Calculated properties

1. CaHfK2Se4 (P2/m): PET-MAD-S 1.6 (machine-learned potential) heat of formation -1.76 eV atom⁻¹
2. Cr3CsK2Te6 (C2/m), alternating spin-up and spin-down (001) planes: r2SCAN meta-GGA mean atomic volume 31.0 Å3/atom
3. Sn2GeSiO8 (I-4): SevenNet-0 (machine-learned potential) heat of formation -1.81 eV atom⁻¹
4. Co3Pd5 (P4/mmm), -1.5% (001) biaxial strain: GGA-PBEsol (001) out-of-plane strain 1.788 %
5. rock-salt InN (Fm-3m): MACE-MPA-0 (machine-learned potential) mean atomic volume 12.9 Å3/atom; vs experimental value: InN (P63mc): volume = 15.39 Å³/atom (diffraction)
6. MgPbS2 (Pmc2_1): r2SCAN meta-GGA heat of formation -1.07 eV atom⁻¹
7. CdHgS2 (R3m), constrained to the HgZnS2 lattice: r2SCAN meta-GGA (remark: without LO-TO splitting) highest phonon wavenumber at q = 0 (without LO–TO splitting) 355 cm-1
8. Ti8Cr (I4/mmm): GGA-PBEsol mean atomic volume 15.9 Å3/atom
9. AgAu3Pd4V4 (C2), +1% biaxial strain parallel to (001), zero out-of-plane strain: MACE-MPA-0 (machine-learned potential) strain energy per atom 2.765 meV/atom, avg. in-plane stress (+ = tension) 2.765 GPa
10. C6H10Cl4N4Pd (P-1), constrained to the C6H10Cl4N4Ni lattice: rVV10 computed minimum direct band gap 1.767 eV
11. AlGaIn2S4 (I-4): GGA-PBEsol conduction-band effective mass 0.34 m_e
12. BaSrZrMnO6 (F-43m), spins up-up-down: GGA-PBEsol average distance from each atom to its closest neighbor 2.100 Å
13. Mg2Hg3Se5 (I-4m2), on the lattice of Mg2Hg3S5: AM05 computed minimum direct band gap 0.498 eV
14. C9H11NO3 (P1): HSE06+D3(BJ) computed band gap Eg 4.67 eV
15. AuIn2 (Pnma), -2% (001) biaxial strain: PET-MAD-S 1.6 (machine-learned potential) strain energy per atom 3.943 meV/atom, avg. in-plane stress (+ = tension) -1.459 GPa
16. Cu2KNaP2Rb2 (Pm): r2SCAN meta-GGA directional harmonic mean hole mass ⟨1/mh*⟩⁻¹ 1.860 m_e
17. GeS8Sc4Sn (R3m): r2SCAN meta-GGA directional harmonic mean hole mass ⟨1/mh*⟩⁻¹ 0.836 m_e
18. As2O2S (C2): DFT-LDA conduction-band effective mass 0.80 m_e
19. Co2Fe2Mn3 (R3m), -0.5% (0001) biaxial strain: HSE06 hybrid DFT computed band gap Eg 0.00 eV
20. Mn2Ni3Pt2 (Cmmm): r2SCAN meta-GGA N(E) within ~0.2 eV of EF 0.699 states/eV per atom, spin polarization near the Fermi level -54.73 %, maximum local spin moment 3.969 Bohr magnetons
21. PbTe6Zn5 (P3m1): SevenNet-l3i5 (machine-learned potential) heat of formation -0.44 eV atom⁻¹
22. As2Ni3O8 (P-1): GGA-PBEsol (remark: doubtful: two programs disagree under PBEsol) total magnetic moment per atom 0.31 μB/atom
23. Cu2Se3Si (Cc): r2SCAN meta-GGA strong-absorption edge at α = 10 × 10⁴ cm⁻¹ 1.523 eV, R at 589 nm 30.93 %, RI at 589 nm 3.299, extinction coefficient κ (λ = 589 nm) 0.790, RI at 193 nm 2.447, extinction coefficient κ (λ = 193 nm) 1.783
24. Zr2SnSe6 (P-31m): BEEF-vdW lowest ω_opt(Γ) (< 0 if imaginary) 33.13 cm-1